According to r2SCAN+D3(BJ)+SOC, Zr2Al3 (space group Fdd2, orthorhombic) has a formation enthalpy of -0.59 eV per atom. In experiments on it, the formation enthalpy is -270 kJ/mol (Knudsen effusion).
According to r2SCAN+D3(BJ), In2SnSi3O11 (space group P1, triclinic) has an atomic volume of 14.0 Å³/atom.
At the r2SCAN level, TaZnNi (space group P63/mmc, hexagonal) shows a formation enthalpy of -0.17 eV per atom.
According to r2SCAN+D3(BJ), InGa2TeSe2 (space group P3m1, trigonal) has a calculated lowest direct bandgap of 0.555 eV.
According to PBEsol+SOC, CoNi5 (space group P-62m) has a magnetization M of 0.82 μB per atom.
At the LDA level, Ag2SiSe3 (space group P21/c, monoclinic) (fixed Ag2SiS3 cell) shows a calculated lowest direct bandgap of 0.766 eV.
At the PET-MAD-S 1.6+D3(BJ) (machine-learned potential) level, Mg3HgO4 (space group Imm2) (remark: without LO-TO splitting) shows a maximum zone-center phonon frequency (no LO-TO splitting) of 596 cm-1.
At the HISS level, Ti4ZnCoN2 (space group Amm2) shows an atomic volume of 11.7 Å³/atom.
According to HSE06, MgCdZnS3 (space group P1, triclinic) (fixed MgCdZnSe3 cell) has a calculated lowest direct bandgap of 2.722 eV.
At the LDA level, Zr2S2SeTe (space group P3m1, trigonal) (fixed Pt2S2SeTe cell) (remark: doubtful: it relaxed to a cell whose proportions differ from the given one's by over 8%) shows a density of states N(E) averaged over approximately EF ± 0.2 eV of 0.320 states/eV per atom.
At the SevenNet-0 (machine-learned potential) level, TaWTi (space group Amm2) (remark: without LO-TO splitting) shows a maximum zone-center phonon frequency (no LO-TO splitting) of 238 cm-1.
At the AM05 level, YCa2SbO6 (space group R3, rhombohedral) (remark: doubtful: it includes the strain energy of another functional's geometry) shows a formation enthalpy of -2.64 eV per atom.